DFT results

## trigonal Al2GaPSb2 (space group #156), neutral phosphorus on the antimony site (next to 3 Al and 1 Ga), calculated in a cell of 54 atoms
HSE06 results
theoretical widest gap near the Fermi level: 0.408 eV
theoretical gap between filled and empty levels: 0.408 eV

## pyrite-type SiN2, ruthenium substituting for silicon, doped with 6.25% ruthenium
HSE12 results
theoretical widest gap near the Fermi level: 3.239 eV
theoretical gap between filled and empty levels: 2.266 eV
net spin moment of the cell: 2 μB
largest spin moment on one atom: 1.616 μB

## InAl7As8 (space group Pmm2), neutral As vacancy (site 2 of 6), 32-atom cell
B3PW91 results
remark: doubtful
theoretical widest gap near the Fermi level: 0.701 eV
net spin moment of the cell: 1 μB

## monoclinic Mo2Zn3O9 (space group #11), indium substituting for molybdenum (site 2 of 2), site fraction 1/4
B1WC results
theoretical widest gap near the Fermi level: 2.487 eV
theoretical gap between filled and empty levels: 1.066 eV
net spin moment of the cell: 3 μB
largest spin moment on one atom: 0.756 μB

## orthorhombic Sn2TlBr5 (space group #69), potassium substituting for thallium, site fraction 1/4
HSE06 results
theoretical widest gap near the Fermi level: 2.989 eV
theoretical gap between filled and empty levels: 2.989 eV

## monoclinic MnTiO4 (space group #14), sulfur substituting for oxygen (next to 1 Mn and 2 Ti), site fraction 1/24
HSE06 results
theoretical widest gap near the Fermi level: 1.121 eV
theoretical gap between filled and empty levels: 1.121 eV
net spin moment of the cell: 0.000 μB
largest spin moment on one atom: 2.733 μB

## rhombohedral Mg2STe (space group #160), neutral missing magnesium atom (next to 1 S and 3 Te), calculated in a cell of 64 atoms
GW (G₀W₀@r2SCAN) results
theoretical widest gap near the Fermi level: 1.466 eV
theoretical gap between filled and empty levels: 1.148 eV

## 3C-SiC (space group #216), vanadium substituting for silicon, doped with 6.25% vanadium
TPSSh results
theoretical widest gap near the Fermi level: 1.598 eV
theoretical gap between filled and empty levels: 0.000 eV
net spin moment of the cell: 1 μB
largest spin moment on one atom: 0.953 μB
expt.: undoped SiC (3C, F-43m): band gap 2.39 eV

## As2Se3 (space group C2/m)
r2SCAN+rVV10 results
theoretical widest gap near the Fermi level: 0.754 eV
theoretical gap between filled and empty levels: 0.754 eV
expt.: As2Se3 (amorphous): optical gap 1.76 eV (300 K, liquid quenched)

## monoclinic BiYNa2Te4 (space group #10), magnesium substituting for bismuth, site fraction 1/4
HSE06 results
theoretical widest gap near the Fermi level: 2.190 eV
theoretical gap between filled and empty levels: 0.000 eV

## monoclinic AlGa3Sb4 (space group #6), cadmium substituting for aluminum, site fraction 1/4
HSE06 results
theoretical widest gap near the Fermi level: 0.585 eV
theoretical gap between filled and empty levels: 0.000 eV

## 3R-InCuO2, rhenium substituting for indium, site fraction 1/7
HSE06 results
remark: doubtful: the moment doesn't fit the electron count, so bands are partly filled on this k-mesh
theoretical widest gap near the Fermi level: 1.222 eV
theoretical gap between filled and empty levels: 0.000 eV
net spin moment of the cell: 2.25 μB
largest spin moment on one atom: 2.487 μB

## chalcopyrite AgInS2 (space group I-42d)
HSE06 results
theoretical widest gap near the Fermi level: 1.423 eV
theoretical gap between filled and empty levels: 1.423 eV
expt.: band gap 1.9 eV (chalcopyrite, direct, at unspecified low temperature, electroreflectance)

## CaCu2O4 (space group Pmna), P substituting for O (site 1 of 2), 1 in 16
HSE12s results
theoretical widest gap near the Fermi level: 2.509 eV
theoretical gap between filled and empty levels: 2.509 eV
net spin moment of the cell: 1 μB
largest spin moment on one atom: 0.812 μB

## orthorhombic AlIn7Sb8 (space group #38), neutral missing indium atom (site 2 of 4), calculated in a cell of 32 atoms
HSE06 results
theoretical widest gap near the Fermi level: 0.369 eV
theoretical gap between filled and empty levels: 0.000 eV

## pyrite-type MgO2, cadmium substituting for magnesium, site fraction 1/16
AM05 results
theoretical widest gap near the Fermi level: 3.465 eV
theoretical gap between filled and empty levels: 3.465 eV
expt.: MgO2 (Pa-3): optical gap 4.41 eV (nanostructure, UV-Vis absorption)

## kesterite ZnCu2GeS4 (space group #82), chromium substituting for germanium, site fraction 1/4
HSE06 results
theoretical widest gap near the Fermi level: 1.000 eV
theoretical gap between filled and empty levels: 1.000 eV
net spin moment of the cell: 2 μB
largest spin moment on one atom: 2.605 μB
expt.: undoped ZnCu2GeS4 (kesterite, I-4): band gap 1.85 eV (direct)

## rhombohedral CuSr2O2Cl (space group #166), bromine substituting for chlorine, site fraction 1/4
DD-r2SCANH results
theoretical widest gap near the Fermi level: 5.418 eV
theoretical gap between filled and empty levels: 5.418 eV

## rhombohedral HgK2Cs2As2 (space group #166), neutral missing potassium atom, calculated in a cell of 28 atoms
PBEsol results
theoretical widest gap near the Fermi level: 0.720 eV
theoretical gap between filled and empty levels: 0.000 eV

## CdHgSSe (space group P3m1), neutral Se vacancy (site 2 of 3), 36-atom cell
TASK results
theoretical widest gap near the Fermi level: 0.801 eV
theoretical gap between filled and empty levels: 0.801 eV

## monoclinic Zn3Cd3S2Se4 (space group #6)
PBEsol results
theoretical widest gap near the Fermi level: 0.682 eV
theoretical gap between filled and empty levels: 0.682 eV

## cubic GaCoTaLi (space group #216), niobium substituting for tantalum, site fraction 1/8
LDA results
theoretical widest gap near the Fermi level: 1.011 eV
theoretical gap between filled and empty levels: 1.011 eV

## epsilon-InSe
HISS results
theoretical widest gap near the Fermi level: 1.474 eV
theoretical gap between filled and empty levels: 1.474 eV
expt.: band gap 1.31 eV (4 K, near-band-edge photoluminescence peak)

## rhombohedral Mo2SSe2Te (space group #160), antimony substituting for selenium (site 2 of 2), site fraction 1/8
rVV10 results
theoretical widest gap near the Fermi level: 0.212 eV
theoretical gap between filled and empty levels: 0.000 eV

## rhombohedral Zn3Be2S3Se2 (space group #160)
HSE06 results
theoretical widest gap near the Fermi level: 3.172 eV
theoretical gap between filled and empty levels: 3.172 eV

## rhombohedral perovskite GaLaO3, beryllium substituting for gallium, site fraction 1/6
HSE06 results
theoretical widest gap near the Fermi level: 3.538 eV
theoretical gap between filled and empty levels: 1.796 eV
net spin moment of the cell: 1 μB
largest spin moment on one atom: 0.429 μB
expt.: undoped GaLaO3 (Pnma): band gap 4.4 eV

## tetragonal Ga2SrO4 (space group #122), neutral native strontium interstitial, calculated in a cell of 28 atoms
LDA results
theoretical widest gap near the Fermi level: 1.498 eV
theoretical gap between filled and empty levels: 1.498 eV
expt.: undoped Ga2SrO4 (phase not stated): optical gap 4.7 eV (optical absorption)

## GaAl7P7As (space group Cm)
HSE06 results
theoretical widest gap near the Fermi level: 2.174 eV
theoretical gap between filled and empty levels: 2.174 eV

## Mg2Zn5Te7 (space group Imm2)
SCAN+rVV10 results
theoretical widest gap near the Fermi level: 1.822 eV
theoretical gap between filled and empty levels: 1.822 eV

## orthorhombic Sr2BaS3 (space group #71), scandium substituting for strontium, site fraction 1/10
HSE06 results
theoretical widest gap near the Fermi level: 3.078 eV
theoretical gap between filled and empty levels: 0.000 eV

## monoclinic Cr3KS5 (space group #12)
SCAN+rVV10 results
remark: not the ground state
theoretical widest gap near the Fermi level: 1.303 eV
theoretical gap between filled and empty levels: 1.303 eV

## monoclinic Zn4Cd2S3Se3 (space group #6), indium substituting for zinc (site 1 of 4), site fraction 1/8
HSE06 results
theoretical widest gap near the Fermi level: 1.664 eV
theoretical gap between filled and empty levels: 0.000 eV